Simulation summary

Formula & Space group & Case & experiment & Method & Remark & Result \\
\hline
K4ZnBi2 intermetallic & C222_1, orthorhombic & - & - & a fit to the RPA's screening (on r2SCAN's bands) & - & inverse range of the screening 1.01 Å⁻¹ \\
Mg2ZnAs2 (magnesium zinc arsenide) & P3m1, trigonal & - & - & r2SCAN's bands fitted to HSE06's (with spin-orbit coupling) & - & band gap of the bands used, in HSE06 with spin-orbit coupling 1.07 eV \\
K2WO4 & C2/m & - & volume = 18.36 Å³/atom (diffraction) & r2SCAN+rVV10 & - & volume 17.8 Å³ per atom \\
Mg2AgAlPo4 & I-42m, tetragonal & - & - & r2SCAN & - & lattice thermal conductivity in its best direction at 300 K by the Boltzmann equation in r2SCAN 1.49 W/(m K) \\
ScB3O6 & Ibam, orthorhombic & temperature: 300 & - & Boltzmann equation in r2SCAN & - & mean lattice thermal conductivity in r2SCAN at 300 K 7.19 W/(m K); lattice thermal conductivity in its worst direction at 300 K by the Boltzmann equation in r2SCAN 5.68 W/(m K); ratio of the best direction's lattice thermal conductivity to the worst's at 300 K by the Boltzmann equation in r2SCAN 1.72; mean width of the phonons, as a share of their frequency, at 300 K by the Boltzmann equation in r2SCAN 2.01 %; share of the lattice thermal conductivity that is tunnelling between modes at 300 K by the Boltzmann equation in r2SCAN 8.05 % \\
alpha-GeTe & R3m, rhombohedral & - & bulk modulus = 35 GPa (synchrotron powder XRD in a diamond anvil cell) & r2SCAN+rVV10, Reuss's bound at 300 K & - & Reuss bulk modulus at 300 K by r2SCAN with dispersion forces 31.0 GPa \\
YPtF7 (yttrium platinum fluoride) & P2_1, monoclinic & - & - & r2SCAN0 & - & calculated least direct gap 5.91 eV; density 5.50 g/cm³; energy above competing phases 10 meV/atom \\
AuSi & P63/mmc & (11-24) surface & - & r2SCAN & perhaps lowered by a distortion & surface energy 0.38 J/m² \\
PbGe2O6 & P-31m, trigonal & - & - & r2SCAN & - & lattice thermal conductivity in its best direction at 300 K by the Boltzmann equation in r2SCAN 19.41 W/(m K) \\
pre-perovskite PbTiO3 & I4/m, tetragonal & - & PbTiO3 (P4mm): Young's modulus = 81 GPa (298 K) & r2SCAN & - & shear modulus 42 GPa; Young's modulus 105 GPa \\
perovskite SrHfS3 (121) surface & Pnma, orthorhombic & - & - & r2SCAN+rVV10 & - & surface energy 0.86 J/m² \\
MgCdSeS & P3m1 & - & - & r2SCAN+rVV10 & - & lattice thermal conductivity along a at 300 K by the Boltzmann equation in r2SCAN 10.08 W/(m K); lattice thermal conductivity along b at 300 K by the Boltzmann equation in r2SCAN 10.08 W/(m K); lattice thermal conductivity along c at 300 K by the Boltzmann equation in r2SCAN 6.87 W/(m K); free path beyond which half of the heat is carried at 300 K by the Boltzmann equation in r2SCAN 32.4 nm; mean lattice thermal conductivity with one isotope of each element at 300 K by the Boltzmann equation in r2SCAN 9.31 W/(m K); share of the heat-carrying phonons' scattering that is by four-phonon collisions at 300 K by the Boltzmann equation in r2SCAN 21.0 % \\
CaZn2O3 (calcium zinc oxide) & Immm, orthorhombic & - & - & HSE06 & - & calculated band gap 2.95 eV \\
Li8CaCd4 intermetallic & I4/mmm, tetragonal & - & - & r2SCAN & - & resistivity at 300 K of a square wire 8 nm wide in r2SCAN, with any correction for spin-orbit coupling 19.0 μΩ cm; Drude lifetime of the electrons at 300 K in r2SCAN, with any correction for spin-orbit coupling 8.4 fs; phonon-limited resistivity at 77 K by Ziman's formula in r2SCAN, with any correction for spin-orbit coupling 3.07 μΩ cm; plasma energy in r2SCAN, with any correction for spin-orbit coupling 5.88 eV; rise of the phonon-limited resistivity with temperature at 300 K in r2SCAN, with any correction for spin-orbit coupling 0.360 % per K; ratio of the highest to the lowest resistivity by direction in r2SCAN, with any correction for spin-orbit coupling 1.96 \\
SrPd6Sn4 intermetallic & P-6m2, hexagonal & (11-22) surface & - & PBEsol & - & surface energy 1.07 J/m² \\
gamma-In2Se3 & P6_1, hexagonal & - & - & strained cells' levels (r2SCAN, without spin-orbit coupling) & - & holes' deformation potential 1.6 eV \\
LaHgSn2 intermetallic & P4/mmm, tetragonal & (112) surface & - & r2SCAN & - & work function 3.49 eV \\
Ba2GeP2 & P2_1/c, monoclinic & - & - & r2SCAN & - & density 4.54 g/cm³; energy above competing phases -27 meV/atom; cohesive energy 4.00 eV/atom \\
SrAg intermetallic & Cmcm, orthorhombic & - & - & r2SCAN & - & shear modulus 14 GPa; Young's modulus 37 GPa \\
Pt3Pb2Te2 (platinum lead telluride) & R-3m, rhombohedral & - & - & r2SCAN & - & ratio of the second-greatest to the greatest of the three principal plasma energies 1; share of sunlight that a flat surface absorbs 51 %; transmittance of daylight through a film 10 nm thick 25 %; plasmonic quality −ε1/ε2 at 633 nm 0.00; reflectance at 633 nm 47 %; contrast of the reflectance between polarisations at 633 nm 6 points \\
Li2CuIn & F-43m & (110) surface & - & r2SCAN & - & work function 3.84 eV \\
Gd2MoO6 & I41/acd & - & - & r2SCAN+U & - & magnetic moment 0.00 μB per atom \\
monoclinic Sr2CaWO6 & - & - & band gap = 3.51 eV (double perovskite, powder, optical gap quoted from earlier work) & HSE06 & - & calculated least direct gap 4.70 eV; calculated band gap with spin-orbit coupling 4.61 eV \\
BaHfSi3O9 & P-6c2, hexagonal & - & - & HSE06 & - & calculated least direct gap 6.67 eV; calculated band gap with spin-orbit coupling 6.48 eV \\
AlTi2V2N3 (aluminum titanium vanadium nitride) & P6_3/mmc, hexagonal & - & - & r2SCAN & - & mean absorption of a small sphere in water from 400 to 700 nm 14.0 μm² per μm³ \\
Zr3NbCo8 & R3m & (11-20) surface & - & r2SCAN & - & surface energy 2.46 J/m² \\
Rb2PtAs2 (rubidium platinum arsenide) & Cmcm, orthorhombic & - & - & r2SCAN+rVV10 & - & magnetic moment 0.00 μB per atom \\
Cd3In2Se6 (cadmium indium selenide) & R3, rhombohedral & - & - & r2SCAN+rVV10 & - & volume 28.8 Å³ per atom \\
Fe13Pb2 intermetallic & P-1, triclinic & - & - & r2SCAN & - & magnetic moment 2.33 μB per atom \\
BaMnTeO6 & P312 & - & - & r2SCAN, with HSE06's ε∞ & - & highest vibration at Γ, with the longitudinal shift 716 cm⁻¹ \\
cubic KClO4 & F-43m, cubic & - & KClO4 (Pnma): band gap = 6.0 eV (approximate value) & HSE06 & - & calculated band gap 7.22 eV \\
MnFeCo2 intermetallic & Fm-3m, cubic & - & - & r2SCAN & - & largest atomic moment 3.15 μB; magnetisation 2.31 T; size of the spin polarisation at Fermi level 21 %; lead of parallel spins over the best other order 259 meV per magnetic atom \\